Simulation summary

Experimentally, SnO2 (P42/mnm) has a C33 of 449.6 GPa (cassiterite (rutile structure), 298 K), a C44 of 103.1 GPa (cassiterite (rutile structure), 298 K) and a C66 of 207.4 GPa (single crystal).
Task: estimate the HSEsol result for rutile SnO2 [P4_2/mnm].
Answer: elastic tensor component C33 473 GPa, elastic tensor component C44 105 GPa and elastic tensor component C66 216 GPa

Experiment gives Li2BeF4 (R-3) a formation enthalpy of -3.3711 eV/atom (298 K).
Task: estimate the SCAN result for Li2BeF4 [R-3].
Answer: formation energy per atom -3.4 eV atom⁻¹

Experiment gives Ba2YInSe5 (Cmc21) a band gap of 2.31 eV (powder, diffuse reflectance).
Q: What does DD-r2SCANH with spin-orbit coupling give for Ba2YInSe5 [Cmc21] (on the r2SCAN+rVV10 structure)?
A: The computed minimum direct band gap is 2.37 eV.

Experimentally, ZrB12 (Fm-3m) has a = 7.408 Å (cubic).
Q: What does vdW-DF3-opt2 give for ZrB12 [Fm-3m]?
A: The cell parameter a is 7.384 Å.

In the lab, Rh2FeSn (I4/mmm) shows a = 4.15, c = 6.91 Å.
Task: estimate the r2SCAN0 result for Rh2FeSn [I4/mmm].
Answer: cell parameter a 4.145 Å and unit-cell edge length c 6.858 Å

In experiments on LiCl (Fm-3m), the longitudinal speed of sound is 5.273 km/s (rock salt, 295 K, Hill average of single-crystal constants, ultrasonic pulse), the transverse speed of sound is 3.052 km/s (rock salt, 295 K, Hill average of measured single-crystal constants, ultrasonic pulse) and the Debye temperature is 420 K.
Task: estimate the RPBE result for rock-salt LiCl [Fm-3m].
Answer: longitudinal wave velocity v_l 5.05 km s⁻¹, shear wave velocity 2.92 km s⁻¹ and Debye temperature 361 K

Q: What does vdW-DF3-opt2 give for spinel CdCr2Se4?
A: The elastic tensor component C33 is 92.6 GPa, the elastic tensor component C44 is 32.8 GPa and the elastic tensor component C66 is 32.8 GPa.

Q: What does HSEsol give for monoclinic La2O2(SO4) [C2/c]?
A: The formation energy per atom is -2.9 eV atom⁻¹.

Task: estimate the CAM-B3LYP result for Cd2SnO4 [Pbam] (on the r2SCAN structure).
Answer: computed minimum direct band gap 5.06 eV

Q: What does PBEsol give for chalcostibite CuSbS2 [Pnma] (remark: of the electrons alone, at long wavelengths)?
A: The n is 3.93 and the optical anisotropy Δn is 0.202.

Experimentally, BiB3O6 (C2) has a refractive index of 1.7585 (single crystal, least principal value).
Q: What does LDA give for α-BiB3O6 (remark: of the electrons alone, at long wavelengths)?
A: The n is 1.93 and the optical anisotropy Δn is 0.185.

Q: What does vdW-DF-cx give for fluorite-type AuIn2?
A: The elastic tensor component C33 is 88.9 GPa, the elastic tensor component C44 is 21.4 GPa and the elastic tensor component C66 is 21.4 GPa.

In the lab, ZrZn2 (Fd-3m) shows a formation enthalpy of -148 kJ/mol (298 K).
Q: What does HSEsol give for MgCu2-type ZrZn2?
A: The formation energy per atom is -0.3 eV atom⁻¹.

Q: What does HSE06 give for rhombohedral Ba3V2O8 [R-3m]?
A: The highest zone-center phonon frequency with LO-TO splitting is 961 cm^-1.

Task: estimate the vdW-DF3-opt2 result for Ca2Ge [Pnma].
Answer: computed band gap 0.2 eV

Experiment gives BaCu2GeS4 (P3121) a band gap of 2.49 eV (UV-vis diffuse reflectance).
Task: estimate the vdW-DF3-opt2 result for trigonal BaCu2GeS4 [P3_121].
Answer: computed minimum direct band gap 1.00 eV

Task: estimate the PBE0 result for orthorhombic CuGeO3 [Pmma].
Answer: spin moment at the Cu site 0.76 μB

In the lab, Si (Fd-3m) shows a refractive index of 3.49 (median index).
Q: What does r²SCAN give for c-Si (remark: of the electrons alone, at long wavelengths)?
A: The n is 3.42 and the optical anisotropy Δn is 0.000.

Task: estimate the MS2 result for CdI2-type MnI2.
Answer: average volume per atom 35 Å^3/atom

Experimentally, BiSCl (Pnma) has a formation enthalpy of -207.5 kJ/mol, or -0.7169 eV/atom (powder, 298 K, decomposition pressure measurements).
Q: What does r2SCAN+rVV10, corrected for spin-orbit coupling give for demicheleite-(Cl) (BiSCl)?
A: The formation energy per atom is -0.7 eV atom⁻¹.

Measurements on KBr (Fm-3m) find a longitudinal speed of sound of 3.032 km/s (NaCl structure, polycrystal, derived from elastic constants and density, VRH average), a transverse speed of sound of 1.695 km/s (isotropic speed) and a Debye temperature of 177 K (calorimetric, low-temperature limit).
Task: estimate the AM05 result for rock-salt KBr [Fm-3m].
Answer: longitudinal wave velocity v_l 2.91 km s⁻¹, shear wave velocity 1.67 km s⁻¹ and Debye temperature 163 K

In experiments on USi2 (I41/amd), the formation enthalpy is -129.7 kJ/mol (tetragonal, 298 K).
Q: What does B3LYP give for tetragonal USi2?
A: The formation energy per atom is -0.5 eV atom⁻¹.

In experiments on TmAu2 (I4/mmm), the volume is 19.69 Å³/atom (diffraction).
Q: What does r2SCAN0 give for TmAu2 [I4/mmm]?
A: The average volume per atom is 20 Å^3/atom.

When Mg3Al2Si3O12 (Ia-3d) is measured, the volume is 9.40 Å³/atom (diffraction).
Task: estimate the r2SCAN+rVV10 result for cubic Mg3Al2Si3O12 [Ia-3d].
Answer: average volume per atom 9 Å^3/atom